DFT results

orthorhombic lanthanum indate by PET-OMat-S (machine-learned potential) → volume 14.5 Å³ per atom; vs measured: volume = 13.97 Å³/atom (295 K, diffraction)
TaNO2F6 in C2/m by SevenNet-l3i5+D3(BJ) (machine-learned potential) (remark: doubtful: it relaxed to a cell whose proportions differ from the given one's by over 8%) → shear modulus (Hill average) 4.69 GPa, Young's modulus (Hill average) 10.92 GPa, Poisson's ratio (Hill average) 0.163
O6 Se1 Y2 in I-42m, #121, (110) biaxial strain, ε = -2% by PBEsol → volume 12.9 Å³ per atom
fcc argon in Fm-3m, #225 by HLE17 (remark: doubtful: the result may owe much to the strain of another method's geometry) → hole mass (harmonic mean over directions) 5.134 m_e
M'-yttrium tantalate, sheared by +3.6% between the [010] and [001] axes by MGGAC → computed band gap 4.80 eV; vs measured: unstrained YTaO4 (P2/c): band gap = 5.1 eV (powder, absorption edge and luminescence excitation)
PdAgCuO4 in Imma, +0.5% biaxial strain in the (001) plane by PBEsol → volume 11.7 Å³ per atom
Sn2GeC in I-42d by SevenNet-0 (machine-learned potential) → bulk modulus 77 GPa
Al5 In3 N7 P1 in P3m1, #156 by PET-OMAD-S (machine-learned potential) (remark: without LO-TO splitting) → highest zone-center phonon 786 cm⁻¹